DFT results

Q: What does MACE-MPA-0 (machine-learned potential) give for Ce2TiO6 (space group P-3m1, No. 164)?
A: The shear modulus (Hill average) is 66.26 GPa, the Young's modulus (Hill average) is 178.2 GPa, the elastic constant C11 is 272.1 GPa, the elastic constant C12 is 143.2 GPa, the elastic constant C13 is 161.3 GPa and the elastic constant C33 is 240.3 GPa.

Task: estimate the DFT-LDA result for PbTi2SnO6 (space group Fm-3m, No. 225).
Answer: theoretical band gap 1.22 eV

Q: What does r2SCAN+D3(BJ) give for NbO2 (space group Fmm2)?
A: The density of states within about 0.2 eV of the Fermi level is 0.466 states/eV per atom and the mean Fermi velocity is 2.870 10⁵ m/s.

Task: estimate the PBEsol+DMFT result for Y2FeAu (space group P4/mmm, No. 123) (+1.5% biaxial strain in the (001) plane).
Answer: largest lasting moment of a d shell in the paramagnet 1.036 μB, largest instantaneous moment of a d shell 1.976 μB and mass enhancement of the quasiparticles 1.859

Task: estimate the PET-MAD-S 1.6+D3(BJ) (machine-learned potential) result for Cs2Ag2ZrSe4 (space group C222, No. 21) (C222 order with 50% unlike pairs).
Answer: volume 30.3 Å³ per atom

Q: What does PET-OMat-S (machine-learned potential) give for LaLuP2 (space group P4/mmm) (remark: without LO-TO splitting)?
A: The highest zone-center phonon frequency is 287 cm⁻¹.

Q: What does revTPSS give for Ni3Au2Zn3 (space group P-4m2, No. 115) (-0.75% uniaxial strain along [001])?
A: The density of states within about 0.2 eV of the Fermi level is 0.363 states/eV per atom, the energy relative to the unstrained cell is 0.484 meV/atom and the uniaxial stress, positive in tension is -0.706 GPa.

Task: estimate the vdW-DF2 result for GeAs2Te4 (space group R-3m, No. 166) (R-3m order with 40% unlike pairs).
Answer: theoretical band gap 0.24 eV

Task: estimate the DFT (r2SCAN) result for Cs2TiBr4I2 (space group Immm, No. 71).
Answer: formation energy -1.75 eV per atom

Task: estimate the rVV10 result for C6H8N2O2 (space group P21/c, No. 14) (+1.2% biaxial strain in the (001) plane).
Answer: mean electron effective mass 2.52 electron masses

Q: What does rev-vdW-DF2 give for CdB2O4 (space group I4/m, No. 87) (-1.2% uniaxial strain along [001])?
A: The hole mass (harmonic mean over directions) is 1.618 m_e.

Q: What does optPBE-vdW give for Pd12CoSn3 (space group P4/mmm)?
A: The net magnetic moment is 0.20 μB per atom.

Task: estimate the SevenNet-0 (machine-learned potential) result for AgIn2Bi (space group R3m, No. 160).
Answer: volume 27.7 Å³ per atom

Experimentally, YTaN2O (alloy, Pnma) at ambient pressure has a band gap of 2.1 eV (diffuse reflectance).
Q: What does hybrid DFT (HSE06) give for YTaN2O (space group P4mm, No. 99) (at 5 GPa)?
A: The theoretical smallest direct gap is 2.234 eV and the hole mass (harmonic mean over directions) is 0.453 m_e.

Q: What does MACE-MPA-0 (machine-learned potential) give for PtTe (space group P42/m, No. 84)?
A: The formation energy is -0.29 eV per atom.

Q: What does DFT (PBEsol) give for PbMgS2 (space group P3m1, No. 156) (at 2 GPa)?
A: The mean electron effective mass is 0.47 electron masses.

Q: What does DFT (PBEsol) give for YSc2InP (space group P4/mmm, No. 123)?
A: The formation energy is -0.77 eV per atom.

Q: What does GLLB-SC give for Al2S3 (space group Imm2, No. 44)?
A: The hole mass (harmonic mean over directions) is 1.205 m_e.

Q: What does DFT (r2SCAN) give for PdZnO2 (space group R-3m)?
A: The density is 7.327 g/cm³, the mean distance to the nearest neighbour is 1.954 Å, the lattice constant a is 2.969 Å, the lattice constant c is 18.14 Å and the mean distance from the Zn site to its 6 nearest neighbours is 2.035 Å.

Task: estimate the r2SCAN+D3(BJ) result for SiO2 (space group P-3m1, No. 164).
Answer: median energy of the optical transitions 15.33 eV

Q: What does optB88-vdW give for Zr2MnCu (space group Immm, No. 71) (remark: doubtful: it includes the strain energy of another functional's geometry)?
A: The energy relative to the P4/mmm order with 33% unlike pairs is 20.64 meV/atom.

Task: estimate the DFT (PBEsol) result for TbNiC2 (space group Amm2).
Answer: formation energy -0.39 eV per atom

Task: estimate the DFT (r2SCAN) result for Pb2CrWO6 (space group Fm-3m, No. 225).
Answer: volume 12.4 Å³ per atom

Task: estimate the DFT (PBEsol) result for Ta2SnO6 (space group C2/c, No. 15) (remark: doubtful).
Answer: mean electron effective mass 1.52 electron masses

Task: estimate the hybrid DFT (HSE06) result for LiOsAs2O6 (space group R3).
Answer: net magnetic moment 0.30 μB per atom

Q: What does DFT (PBEsol) give for La2S2Te (space group Immm, No. 71)?
A: The formation energy is -1.94 eV per atom.

Q: What does DFT-LDA give for Ba3ZrTi2O9 (space group Pmm2) (+3% biaxial strain in the (010) plane, other dimensions held)?
A: The mean electron effective mass is 0.73 electron masses.

Task: estimate the hybrid DFT (HSE06) result for GeSb4Se7 (space group P-3m1, No. 164) (+1% uniaxial strain along [1-100]).
Answer: theoretical smallest direct gap 0.355 eV

Q: What does SevenNet-0 (machine-learned potential) give for ordered Ta0.5Nb0.5S2 (space group Cm, No. 8) (remark: doubtful: it includes the strain energy of another functional's geometry)?
A: The formation energy is -1.03 eV per atom.

Task: estimate the DFT (PBEsol) result for TlLuTe2 (space group P63/mmc, No. 194).
Answer: formation energy -0.94 eV per atom

As measured, SnO2 (Pbcn) has a = 4.714, b = 5.727, c = 5.214 Å (powder, X-ray diffraction, on the paper's own axes). As measured, unstrained SnO2 (tetragonal, hexagonal or orthorhombic) has a density of 6.95 g/cm³.
Q: What does hybrid DFT (HSE06) give for α-PbO2-type SnO2 (space group Pbcn) (+1.2% uniaxial strain along [001])?
A: The lattice constant a is 4.698 Å, the lattice constant b is 5.733 Å, the lattice constant c is 5.295 Å, the density is 7.020 g/cm³, the mean distance to the nearest neighbour is 2.034 Å and the shortest distance from Sn to its first shell of neighbours is 2.034 Å.

Task: estimate the rVV10 result for C10H7N3 (space group P-1, No. 2) (+2.4% biaxial strain in the (010) plane, other dimensions held) (remark: doubtful: the cell isn't fully relaxed).
Answer: hole mass (harmonic mean over directions) 7.705 m_e, energy relative to the unstrained cell 1.207 meV/atom and mean in-plane stress, positive in tension 0.723 GPa